Calculated properties

Q: What does GGA-PBE give for Si₇Ge (P4̄3m)?
A: The longitudinal sound speed in the polycrystalline material is 7.872 km/s, the vt (polycrystal) is 4.757 km/s and the θD^el is 569.0 K.

Task: estimate the GGA-PBEsol result for AuCu3-type YIn₃ (Pm3̄m) (-1.5% biaxial strain in the (001) plane).
Answer: DOS near EF (about ±0.2 eV) 0.448 states/eV per atom, isotropically averaged Drude plasma energy 6.451 eV, intraband plasma frequency ωp (E ∥ ab) 6.570 eV, intraband plasma frequency ωp (E ∥ c) 6.205 eV, direction-averaged ρλ 11.06 10⁻¹⁶ Ω m² and ab-plane ρ × λ 10.66 10⁻¹⁶ Ω m²

Q: What does r²SCAN give for Ta2HfC3 (I4/mmm)?
A: The enthalpy of formation is -0.89 eV/atom.

Task: estimate the PET-OMat-S (machine-learned potential) result for Ba₂NH (R3̄m) (+0.5% biaxial strain in the (0001) plane).
Answer: V/N 24.9 Å^3/atom
Experimentally, unstrained Ba2NH (R-3m) has a volume of 23.97 Å³/atom (293 K, diffraction).

Task: estimate the GGA-PBEsol result for AgCuAl (P3m1) (on the lattice of PtCuAl).
Answer: ab-plane ρ × λ 8.873 10⁻¹⁶ Ω m² and ρ × λ parallel to the c axis 8.778 10⁻¹⁶ Ω m²

Q: What does GGA-PBEsol give for AlB2-type MgB2 (P6/mmm)?
A: The ab-plane ρ × λ is 8.312 10⁻¹⁶ Ω m² and the ρ × λ parallel to the c axis is 10.64 10⁻¹⁶ Ω m².

Task: estimate the PET-OMAD-S (machine-learned potential) result for wurtzite MgTe (P63mc).
Answer: C44 10.06 GPa, isotropic Poisson ratio (VRH) 0.358, longitudinal sound speed in the polycrystalline material 3.694 km/s, vt (polycrystal) 1.739 km/s and θD^el 181.0 K

Q: What does DFT-LDA give for Cs₂RbI₃ (P3̄m1)?
A: The V/N is 42.0 Å^3/atom.

Task: estimate the GGA-PBE result for CsCl-type YAu.
Answer: bulk modulus B0 86 GPa

Q: What does GGA-PBEsol give for ScAl₂N₃ (P3m1) (on the lattice of GaAl2N3)?
A: The average nearest-neighbor distance is 1.872 Å and the average of the 4 shortest interatomic distances from the Sc site is 1.991 Å.

Task: estimate the r²SCAN result for TiHfC2 (P4/mmm).
Answer: lowest ω_opt(Γ) (< 0 if imaginary) 220.1 cm-1, e-ph resistivity at 300 K (I ∥ ab) 18.96 micro-ohm cm, phonon contribution to the c-axis resistivity at 300 K 17.50 micro-ohm cm, λ 0.243 and electronic MFP λe (T = 300 K) 16.45 nm

Task: estimate the PET-OMAD-S+D3(BJ) (machine-learned potential) result for GaAlN₂ (R3m) (+0.5% uniaxial strain along [1-100]).
Answer: ΔE vs. the undeformed cell 0.236 meV atom⁻¹ and uniaxial stress (tension positive) 1.415 GPa

Task: estimate the r²SCAN result for Mg₄Se₃S (Pm3̄m).
Answer: calculated VBM–CBM gap 2.57 eV

Task: estimate the DFT-LDA result for HgPb₃F₈ (Pm3̄m).
Answer: V/N 15.5 Å^3/atom

Q: What does GGA-PBEsol give for B2 ZnY (Pm3̄m)?
A: The λ is 0.781 and the electronic MFP λe (T = 300 K) is 1.958 nm.

Task: estimate the r²SCAN result for Cu (Fm3̄m).
Answer: V/N 11.4 Å^3/atom
When it is measured, the volume is 11.81 Å³/atom (diffraction).

Q: What does GGA-PBEsol give for hexagonal WC (P6̄m2)?
A: The resistivity ρ at 300 K is 11.1 micro-ohm cm.
When it is measured, the resistivity is 20 μΩ cm (hexagonal, 293 K).

Task: estimate the SCAN result for TaGe (P6₃/mmc).
Answer: DOS near EF (about ±0.2 eV) 0.869 states/eV per atom and Fermi-surface average of vF 3.927 10⁵ m/s

Task: estimate the revTPSS result for ZnO (F-43m).
Answer: V/N 11.9 Å^3/atom
When ZnO (P63mc) is measured, the volume is 11.90 Å³/atom (293 K, diffraction).

Task: estimate the GGA-PBEsol result for wurtzite AlN (P63mc) (-1.2% biaxial strain in the (0001) plane).
Answer: strain perpendicular to the (0001) plane 0.723 %

Q: What does PET-OMat-S (machine-learned potential) give for rocksalt NbC (+1.6% biaxial strain in the (001) plane)?
A: The V/N is 11.7 Å^3/atom.
Measurements on unstrained NbC (Fm-3m) find a volume of 11.16 Å³/atom (diffraction).

Q: What does PBE+D3(BJ) give for cristobalite-type BAsO₄ (I4̄) (+1% biaxial strain in the (001) plane)?
A: The V/N is 11.7 Å^3/atom.
As measured, unstrained BAsO4 (I-4) has a volume of 11.26 Å³/atom (diffraction).

Task: estimate the GGA-PBE result for TaWTi₂ (Fm3̄m).
Answer: DOS near EF (about ±0.2 eV) 1.763 states/eV per atom and Fermi-surface average of vF 4.044 10⁵ m/s

Task: estimate the PET-OMAD-S (machine-learned potential) result for KCdBi (P4/nmm).
Answer: bulk modulus B0 20 GPa